According to r2SCAN+rVV10, Zr2ON2 in #12 has an average volume per atom of 12.1 Å³/atom. According to r2SCAN, Zr2NiGe in P21/m has an average volume per atom of 17.9 Å³/atom. According to r2SCAN, Ba2PtSn6 in P-3m1 has an average volume per atom of 29.2 Å³/atom. According to r2SCAN, Y4CSe3 in I4/mmm has an average volume per atom of 22.4 Å³/atom. According to r2SCAN, Pt4Si in #129 has an average volume per atom of 15.4 Å³/atom. At the r2SCAN+rVV10 level, NbBO4 in I41/amd shows an average volume per atom of 8.8 Å³/atom. In the lab, it shows a volume of 8.81 Å³/atom (diffraction). At the r2SCAN level, Sc2MgRh4Ge3 in P-4m2 shows an average volume per atom of 16.9 Å³/atom. At the r2SCAN+rVV10 level, Ca2Cl3F in #15 shows an average volume per atom of 21.1 Å³/atom. At the r2SCAN level, Cu2GeTeS2 in #44 shows an average volume per atom of 20.9 Å³/atom. According to r2SCAN, RhRu14Mn in #123 has an average volume per atom of 13.5 Å³/atom. According to r2SCAN, InCrCo2 Heusler alloy has an average volume per atom of 13.7 Å³/atom. According to r2SCAN, TiNdGe in #129 has an average volume per atom of 22.7 Å³/atom. When it is measured, the volume is 22.06 Å³/atom (diffraction). According to r2SCAN+rVV10, Ag12HgS6 in R-3 has an average volume per atom of 20.1 Å³/atom. At the PBEsol level, IrIn8Bi8Sr7Ba8O48 in #1 shows an average volume per atom of 14.9 Å³/atom. At the r2SCAN+rVV10 level, BiHf2 in #12 shows an average volume per atom of 23.1 Å³/atom. According to r2SCAN, ZnP2 in P41212 has an average volume per atom of 19.7 Å³/atom. In experiments on it, the volume is 19.82 Å³/atom (diffraction). According to r2SCAN+rVV10, CuAl31Bi16Sb16 in C2 has an average volume per atom of 30.3 Å³/atom. According to r2SCAN, La3OsO7 in Cmcm has an average volume per atom of 14.6 Å³/atom. According to r2SCAN, ScIr2O6 in P-31m has an average volume per atom of 11.3 Å³/atom. At the r2SCAN level, Ni2Mn2GeSi in #31 shows an average volume per atom of 12.6 Å³/atom. At the r2SCAN level, Ag3SbO4 in P-43n shows an average volume per atom of 15.4 Å³/atom. At the HSE06 level, TiGa2O5 in #63 shows an average volume per atom of 11.1 Å³/atom. At the r2SCAN level, CeMg2Si2-type Pd2BaAs2 shows an average volume per atom of 22.3 Å³/atom. At the r2SCAN level, Al5AgSc in #123 shows an average volume per atom of 17.8 Å³/atom.